Simulation summary

* Cs₃Bi₇Se₁₂ (Cm, monoclinic), +1% uniaxial strain along [100]: DFT-PBEsol volume per atom 33 Å³ per atom [measured: unstrained Cs3Bi7Se12 (Cm): volume = 33.29 Å³/atom (293 K, diffraction)]
* Ti₃PdSi₄ (Pm, monoclinic), -1% biaxial strain in the (001) plane: DFT-PBEsol volume per atom 14 Å³ per atom